{"formula": "Au4 Ce1 Si2", "sg": "Cmmm, No. 65", "case": "+3% biaxial strain in the (100) plane, other dimensions held", "xc": "DFT-PBE", "spin polarization near the Fermi level [%]": 70.37, "largest local spin magnetic moment μ_spin [μ_B]": 0.716, "average in-plane stress (tensile positive) [GPa]": 6.419}
{"formula": "hcp Ni", "sg": "P63/mmc", "xc": "DFT-PBEsol", "near-Fermi-level density of states (DOS, window half-width ≈ 0.2 eV) [states/eV per atom]": 1.967, "spin polarization near the Fermi level [%]": -82.60, "largest local spin magnetic moment μ_spin [μ_B]": 0.665, "energy relative to the face-centred cubic (fcc) structure [meV per atom]": 29.62, "experiment": "Ni (fcc, Fm-3m): ordered moment = 0.6 μB (for Ni, 0 K, neutron diffraction)"}
{"formula": "diamond cubic tin", "case": "-1.6% uniaxial strain along [001]", "xc": "GFN1-xTB (tight binding)", "strain energy per atom [meV per atom]": 0.921, "uniaxial normal stress (compression negative) [GPa]": -0.527}
{"formula": "RbBa4Sb3O", "sg": "I4/mcm", "xc": "DFT-PBE", "ρ [g/cc]": 4.935, "average nearest-neighbor distance [Å]": 2.892, "unit-cell edge length a [Å]": 9.051, "c-axis lattice parameter [Å]": 16.69, "average distance from the Rb site to its 4 nearest neighbors [Å]": 3.645, "experiment": "a = 8.937 Å (X-ray diffraction)"}